At the HSE06@PBE level, KLiTa2O6 (R3) shows a calculated width of the largest electronic gap close to E_F of 4.686 eV and a calculated energy gap between occupied and unoccupied states of 4.686 eV.
At the LDA level, a two-dimensional crystal of ordered W0.5Mo0.5S2 shows a calculated width of the largest electronic gap close to E_F of 1.802 eV and a calculated energy gap between occupied and unoccupied states of 1.802 eV.
As measured, undoped GeO2 (hexagonal, quartz type, P3121) has a band gap of 6.6 eV. At the HSE06@PBE level, V_Ge^0 in quartz-type GeO2 (27 atoms/cell) (remark: doubtful) shows a calculated width of the largest electronic gap close to E_F of 2.072 eV.
Experiment gives Si3N4 (amorphous) a band gap of 5.0 eV (stoichiometric). According to PBE, β-Si3N4 has a calculated width of the largest electronic gap close to E_F of 4.206 eV and a calculated energy gap between occupied and unoccupied states of 4.206 eV.
According to HSEsol, MnCaF4 (I4/mcm, #140) has a calculated width of the largest electronic gap close to E_F of 4.959 eV, a calculated energy gap between occupied and unoccupied states of 4.959 eV and a maximum site-projected spin moment of 4.240 μ_B.
Measurements on unstrained SiO2 (P42/mnm) find an optical gap of 8.75 eV (single crystal, 290 K, optical absorption threshold). At the HSEsol level, stishovite (SiO2) (+1% biaxial strain in the (001) plane) shows a calculated width of the largest electronic gap close to E_F of 7.284 eV and a calculated energy gap between occupied and unoccupied states of 7.284 eV.
According to WC, HfAl2MgO6 (Imm2, #44) has a calculated width of the largest electronic gap close to E_F of 3.838 eV and a calculated energy gap between occupied and unoccupied states of 3.838 eV.
According to PBE, SiSn (Cm) has a calculated width of the largest electronic gap close to E_F of 0.330 eV and a calculated energy gap between occupied and unoccupied states of 0.330 eV.
According to PBEsol0, InGaAl2O6 (Cm) has a calculated width of the largest electronic gap close to E_F of 4.537 eV and a calculated energy gap between occupied and unoccupied states of 4.537 eV.
At the r2SCANh level, N substituting for O (next to 2 Zr) in Pb2ZrTiO6 (Pmm2) (16.7% N) (remark: doubtful: the moment doesn't fit the electron count, so bands are partly filled on this k-mesh) shows a calculated width of the largest electronic gap close to E_F of 1.678 eV, a calculated energy gap between occupied and unoccupied states of 0.000 eV, a total spin moment m_s of the cell of 0.889 μ_B and a maximum site-projected spin moment of 0.512 μ_B.
According to HSE06, Hf_Zr (4-fold site) in ordered Zr0.75Ti0.25O2 (I-42m, #121) (sublattice concentration 1/12) has a calculated width of the largest electronic gap close to E_F of 5.061 eV and a calculated energy gap between occupied and unoccupied states of 5.061 eV.
At the RPBE level, V_Te^0 (site 1 of 4) in ordered Sn0.2Ge0.8S0.2Te0.8 (Cm, #8) (30 atoms/cell) (remark: doubtful) shows a calculated width of the largest electronic gap close to E_F of 0.467 eV.
According to PBE0@PBE, Al_La^0 in Al2YLaO6 (R32, #155) (40 atoms/cell) has a calculated width of the largest electronic gap close to E_F of 6.735 eV and a calculated energy gap between occupied and unoccupied states of 6.735 eV.
At the r²SCAN level, O_N (next to 3 In and 3 Sc) in ordered Sc0.4In0.4Ga0.2N (R3m, #160) (sublattice concentration 1/20) shows a calculated width of the largest electronic gap close to E_F of 1.452 eV and a calculated energy gap between occupied and unoccupied states of 0.000 eV.
According to HSE06@PBE, a neutral Zn-on-Cd antisite in Cd2ZnTe3 (I-4m2) (30-atom cell) has a calculated width of the largest electronic gap close to E_F of 1.663 eV and a calculated energy gap between occupied and unoccupied states of 1.663 eV.
According to HSE06@PBE, a neutral Se-on-S antisite (site 2 of 4) in Ga2SeS (P3m1) (48-atom cell) has a calculated width of the largest electronic gap close to E_F of 1.777 eV and a calculated energy gap between occupied and unoccupied states of 1.777 eV.
Experimentally, undoped GaN (2H, P63mc) has a band gap of 3.44 eV (direct). At the LDA level, Si_Ga in GaN (doped with 25% silicon) shows a calculated width of the largest electronic gap close to E_F of 1.763 eV and a calculated energy gap between occupied and unoccupied states of 0.000 eV.
At the HSE06@PBE level, V_O^0 (site 2 of 3) in ordered Ge0.25Si0.75O2 (Cmmm, #65) (24 atoms/cell) shows a calculated width of the largest electronic gap close to E_F of 4.029 eV and a calculated energy gap between occupied and unoccupied states of 4.029 eV.
At the r2SCAN+rVV10 level, Zr_Hf^0 in Zr2HfS6 (P-3m1, #164) (36 atoms/cell) shows a calculated width of the largest electronic gap close to E_F of 1.159 eV and a calculated energy gap between occupied and unoccupied states of 1.159 eV.
According to PBE, a neutral Al-on-Ga antisite (site 3 of 5) in Ga5AlN6 (Cm) (24-atom cell) has a calculated width of the largest electronic gap close to E_F of 2.395 eV and a calculated energy gap between occupied and unoccupied states of 2.395 eV.
In the lab, WTe2 (1T' monolayer, Pmn21) shows a band gap of 0.06 eV (monolayer, film, ARPES). According to rev-vdW-DF2, V_Te^0 in 2H-WTe2 (P63/mmc, #194) ((0001)-oriented, in-plane biaxial strain of -1.5%, supercell size 24 atoms) has a calculated width of the largest electronic gap close to E_F of 0.249 eV and a calculated energy gap between occupied and unoccupied states of 0.249 eV.
At the LDA level, Ge substituting for B (site 2 of 3) in GaAl2B3N6 (P3m1) (1 in 12) shows a calculated width of the largest electronic gap close to E_F of 1.535 eV and a calculated energy gap between occupied and unoccupied states of 0.000 eV.
At the LDA level, InSrAs (P3m1, #156) shows a calculated width of the largest electronic gap close to E_F of 0.392 eV and a calculated energy gap between occupied and unoccupied states of 0.392 eV.
According to HSE06@PBE, Se_i^0 in ordered Cd0.5Zn0.5S0.75Se0.25 (Pm, #6) (32 atoms/cell) has a calculated width of the largest electronic gap close to E_F of 1.935 eV and a calculated energy gap between occupied and unoccupied states of 1.935 eV.